Simulation summary

According to optPBE-vdW, VGe2 (vanadium digermanide) (I4/mmm) has an E_f of -0.1 eV/atom.
At the DFT (PBEsol) level, UNiP2 (P4/nmm) shows an E_f of -0.8 eV/atom.
At the PET-OMat-S (machine-learned potential) level, NbPt (Pmma) shows an E_f of -0.6 eV/atom.
At the mBEEF level, IrSiP (Pmn2_1) shows an E_f of -0.5 eV/atom.
According to DFT-LDA, NbAlCo4 (F-43m) (1 + 1 superlattice) (remark: doubtful: it includes the strain energy of another functional's geometry) has an E_f of -0.3 eV/atom.
At the SCAN+rVV10 level, ordered Ba0.25Sr0.75InAs (I4mm) (remark: doubtful: it includes the strain energy of another functional's geometry) shows an E_f of -0.8 eV/atom.
According to WC, GeS2 (I-42d) has an E_f of -0.3 eV/atom. When GeS2 (P21/c) is measured, the formation enthalpy is -125 kJ/mol (at 298 K, by fluorine bomb calorimetry).
According to PET-OMAD-S (machine-learned potential), YScC3N6 (Cm) (1 + 1 superlattice) has an E_f of -0.8 eV/atom.
According to HSE06 hybrid DFT, HfIrSi (Pnma) has an E_f of -1.2 eV/atom.
At the r2SCAN meta-GGA level, NiCo3Al2 (P4/mmm) (remark: doubtful: it includes the strain energy of another functional's geometry) shows an E_f of -0.3 eV/atom.
According to HSE06 hybrid DFT, La2Au8InAg (P-4m2) (1 + 1 superlattice) has an E_f of -0.5 eV/atom.
According to SCAN, ordered Ti0.75Hf0.25 (P6_3/mmc) (remark: doubtful: it includes the strain energy of another functional's geometry) has an E_f of 0.0 eV/atom.
At the r²SCAN+rVV10 level, a sheet of TaNbCSe2 (remark: doubtful: it includes the strain energy of another functional's geometry) shows an E_f of -0.9 eV/atom.
According to DFT-LDA, CuScS2 (I-42d) (remark: doubtful: it includes the strain energy of another functional's geometry) has an E_f of -1.3 eV/atom.
According to TM, Mo4Co2CuNi (Pmm2) (1 + 1 superlattice) (remark: doubtful: it includes the strain energy of another functional's geometry) has an E_f of 0.1 eV/atom.
According to RPA@PBEsol, NbCu2Al (P4/mmm) (remark: doubtful: it includes the strain energy of another functional's geometry) has an E_f of -0.1 eV/atom.